Calculated properties

Crystal & Symmetry & System & Functional & Remark & Result & measured \\
\hline
ZnSn5O6 & P4mm & - & MS2 & - & computed lowest direct band-gap energy E_dir 1.171 eV & - \\
ordered In0.5Ga0.5S & P-6m2 & (0001)-plane biaxial strain: +1% & PBE+D3(BJ) & - & strain perpendicular to the (0001) plane -0.615 % & - \\
AgAl & R-3m & - & r2SCAN+D3(BJ) & - & density of states within about 0.2 eV of the Fermi energy 0.314 states/eV per atom; average band velocity magnitude at E_F 9.637 10⁵ m/s & - \\
ordered Sn0.5Ge0.5 & P6_3mc & - & MACE-MPA-0 (machine-learned potential) & - & lowest zone-center optical phonon frequency (negative if imaginary) 48.47 cm^-1 & - \\
La2ZnZrO6 & R-3 & - & DFT (PBEsol) & - & m_e* 1.82 m₀ & - \\
Ge2ZrTiO6 & Amm2 & - & MACE-MPA-0 (machine-learned potential) & - & volume per atom 13.8 Å³/atom & - \\
LaIn3 & Pm-3m & - & DFT (PBE) & - & direction-averaged Drude plasma frequency 5.635 eV; ρ_0λ averaged over transport directions 12.25 10⁻¹⁶ Ω m² & - \\
Ga2InP2As & Imm2 & -2.4% uniaxial deformation along [100] & DFT (PBEsol) & - & strain energy per atom 4.643 meV per atom; σ (uniaxial, tension positive) -2.784 GPa & - \\
hexagonal tungsten monocarbide & - & (0001)-plane biaxial strain: +1.5% & DFT (r2SCAN) & - & density of states within about 0.2 eV of the Fermi energy 0.145 states/eV per atom; strain energy per atom 12.81 meV per atom; average in-plane stress (tensile positive) 12.87 GPa & - \\
rocksalt indium(II) telluride & - & P = 1 GPa & DFT (PBE) & - & volume per atom 30.3 Å³/atom & InTe (Fm-3m) at ambient pressure: volume = 29.22 Å³/atom (diffraction) \\
Li5HfP3 & C2/c & - & PET-OMat-S (machine-learned potential) & - & Hill-averaged shear modulus G_H 31.62 GPa; E_Hill 77.23 GPa; Poisson's ratio from the Hill-averaged bulk and shear moduli 0.221; speed of sound (longitudinal, polycrystalline) 5.244 km/s; polycrystalline transverse sound velocity 3.137 km/s; elastic-constant Debye temperature T_D 397.5 K & - \\
TiTaWN3 & Pm & P = 4.5 GPa & DFT (PBEsol) & - & volume per atom 9.9 Å³/atom & - \\
Nb2Cr2CN & P4mm & - & DFT (PBEsol) & - & density of states within about 0.2 eV of the Fermi energy 0.405 states/eV per atom & - \\
RuCoNiSi6 & P3m1 & - & DFT (PBEsol) & - & volume per atom 13.4 Å³/atom & - \\
BaAl2SnO6 & P4/mmm & - & MACE-MPA-0 (machine-learned potential) & - & lowest zone-center optical phonon frequency (negative if imaginary) -165.7 cm^-1 & - \\
wurtzite gallium(III) antimonide & - & -2.4% uniaxial deformation along [11-20] & SevenNet-l3i5 (machine-learned potential) & - & lowest zone-center optical phonon frequency (negative if imaginary) 42.43 cm^-1 & - \\
barium monoferrite (BaFe2S4) & - & (001)-plane biaxial strain: +2.4% & DFT (r2SCAN) & - & volume per atom 23.9 Å³/atom & - \\
Tl2PBr & P4/mmm & lattice fixed to that of Sc2PBr & DFT (PBE) & - & density of states within about 0.2 eV of the Fermi energy 0.330 states/eV per atom; average band velocity magnitude at E_F 7.914 10⁵ m/s & - \\
In3Li5O4 & C2/m & - & MACE-MPA-0 (machine-learned potential) & doubtful: it relaxed to a cell whose proportions differ from the given one's by over 8% & E_form -1.20 eV per atom & - \\
WMoS3Te & P3m1 & (0001)-plane biaxial strain: +2% & PBE+D3(BJ) & - & strain perpendicular to the (0001) plane -0.683 % & - \\
SnPbSi2O8 & Imm2 & - & DFT (r2SCAN) & doubtful & computed electronic band gap 1.89 eV & - \\
MoPd2NiGe2 & P-4m2 & (100)-plane biaxial strain: -1.6% & DFT (r2SCAN) & doubtful: the cells may differ in a second way, such as a distortion that only some of them made, so their differences needn't come from the stated change & density of states within about 0.2 eV of the Fermi energy 0.962 states/eV per atom; strain energy per atom 3.051 meV per atom & - \\
LaPbAlTiO6 & I-4m2 & - & DFT (r2SCAN) & - & unit-cell edge length a 5.461 Å; c-axis length 7.722 Å; mass density 7.455 g/cm3; ⟨d_NN⟩ 2.075 Å & - \\
BaPbS2 & R-3m & - & DFT (PBEsol) & doubtful & directional harmonic mean hole mass ⟨1/m_h*⟩⁻¹ 0.361 m₀ & - \\